Simulation summary

| Formula | Symmetry | Case | experiment | Theory | Remark | Result |
|---|---|---|---|---|---|---|
| rock-salt CrN | Fm-3m | - | CrN (Fm-3m): highest zone-centre phonon 403 cm⁻¹ (film, 300 K, far-infrared ellipsometry) | SCAN | not the ground state; doubtful; without LO-TO splitting | highest Γ-point phonon frequency 201 cm-1 |
| HfNiSi | F-43m | +1.5% uniaxial strain along [001] | - | DFT-PBEsol | - | mean atomic volume 15.8 Å^3/atom |
| AgCd2AlS4 | Pmn21 | +1% biaxial strain in the (001) plane | - | DFT-PBEsol | - | calculated electronic band gap 1.41 eV |
| Ga2InN3 | P-3m1 | - | - | GW (G0W0@LDA) | - | calculated electronic band gap 1.13 eV |